Calculated properties

* K4OsO5 (C2): r²SCAN largest atomic moment 0.74 μB, magnetisation 0.00 T
* Na2(O2)Br (C2/c): r2SCAN+rVV10 (remark: the magnetic order is undecided) largest atomic moment 0.32 μB, magnetisation 0.13 T, lead of parallel spins over the best other order 0.0 meV per magnetic atom
* Sr3FeSi2O8 (Pmc2_1): r2SCAN+U largest atomic moment 3.39 μB, magnetisation 0.00 T, lead of parallel spins over the best other order -1 meV per magnetic atom
* MnCo2Al4 (R-3m): r²SCAN largest atomic moment 3.17 μB, magnetisation 0.00 T, size of the spin polarisation at Fermi level 0.00 %, lead of parallel spins over the best other order -16 meV per magnetic atom
* La11Mg9Co4 (Cmmm): r²SCAN (remark: the magnetic order is undecided) largest atomic moment 1.55 μB, magnetisation 0.06 T, size of the spin polarisation at Fermi level 8 %, lead of parallel spins over the best other order 2 meV per magnetic atom
* FeAlSi (P4mm): r²SCAN largest atomic moment 0.83 μB, magnetisation 0.00 T, size of the spin polarisation at Fermi level 0.00 %, lead of parallel spins over the best other order -7 meV per magnetic atom
* NaTi8O13 (R-3): r²SCAN largest atomic moment 0.14 μB, magnetisation 0.05 T, size of the spin polarisation at Fermi level 69 %
* Ni7Al (I4/mmm): PBEsol largest atomic moment 0.49 μB, magnetisation 0.36 T, size of the spin polarisation at Fermi level 77 %, lead of parallel spins over the best other order 15 meV per magnetic atom
* rock-salt NiO: r2SCANh largest atomic moment 1.65 μB, magnetisation 0.00 T, lead of parallel spins over the best other order -122 meV per magnetic atom [lab value: ordered moment 2 μB (for Ni, bulk)]
* TmRu2 (P63/mmc): r²SCAN (remark: 4f moments left out) largest atomic moment 0.09 μB, magnetisation 0.03 T, size of the spin polarisation at Fermi level 10 %
* ScTaGe (P4/nmm): r²SCAN largest atomic moment 0.25 μB, magnetisation 0.12 T, size of the spin polarisation at Fermi level 24 %, lead of parallel spins over the best other order 7 meV per magnetic atom
* alpha-TiO: r²SCAN (remark: the magnetic order is undecided) largest atomic moment 0.23 μB, magnetisation 0.00 T, size of the spin polarisation at Fermi level 0.00 %, lead of parallel spins over the best other order -3 meV per magnetic atom
* Y3IrGa3 (Cmcm): r²SCAN (remark: the magnetic order is undecided) largest atomic moment 0.06 μB, magnetisation 0.03 T, size of the spin polarisation at Fermi level 28 %, lead of parallel spins over the best other order 1 meV per magnetic atom
* Cu(BF4)F (C2/c): r²SCAN largest atomic moment 0.76 μB, magnetisation 0.00 T, lead of parallel spins over the best other order -18 meV per magnetic atom
* U2Rh12Si7 (P-3): r²SCAN (remark: the magnetic order is undecided) largest atomic moment 2.04 μB, magnetisation 0.16 T, size of the spin polarisation at Fermi level 30 %, lead of parallel spins over the best other order 0.0 meV per magnetic atom
* Gd3AuO6 (P-1): r²SCAN largest atomic moment 6.86 μB, magnetisation 0.00 T, lead of parallel spins over the best other order -4 meV per magnetic atom
* NpNi4Pt (F-43m): r²SCAN (remark: the magnetic order is undecided) largest atomic moment 3.09 μB, magnetisation 0.19 T, size of the spin polarisation at Fermi level 85 %, lead of parallel spins over the best other order 4 meV per magnetic atom
* Ti5NbC3 (C2/m): r²SCAN (remark: the magnetic order is undecided) largest atomic moment 0.06 μB, magnetisation 0.04 T, size of the spin polarisation at Fermi level 27 %, lead of parallel spins over the best other order 2 meV per magnetic atom
* FeVMoO7 (P-1): r2SCANh largest atomic moment 4.00 μB, magnetisation 0.00 T, lead of parallel spins over the best other order -5 meV per magnetic atom [lab value: ordered moment 4 μB (for Fe, at 4 K, by neutron diffraction)]
* LiMn16O32 (Pm): r2SCAN+U (remark: the magnetic order is undecided) largest atomic moment 3.23 μB, magnetisation 0.02 T, lead of parallel spins over the best other order -8 meV per magnetic atom
* scheelite-type TbCrO4: r2SCAN+U (remark: 4f moments left out; the magnetic order is undecided) largest atomic moment 0.80 μB, magnetisation 0.00 T, lead of parallel spins over the best other order 0.0 meV per magnetic atom [lab value: ordered moment 8.97 μB (for Tb, at 2 K, by neutron diffraction, on a powder)]
* columbite-type NiV2O6 (Pbcn): r2SCAN+U (remark: the magnetic order is undecided) largest atomic moment 1.67 μB, magnetisation 0.26 T, lead of parallel spins over the best other order 0.0 meV per magnetic atom
* BaMnBiF (P4/nmm): r²SCAN largest atomic moment 4.29 μB, magnetisation 0.00 T, lead of parallel spins over the best other order -283 meV per magnetic atom
* Co2Ir (Cmcm): r²SCAN largest atomic moment 2.10 μB, magnetisation 1.50 T, size of the spin polarisation at Fermi level 50 %, lead of parallel spins over the best other order 38 meV per magnetic atom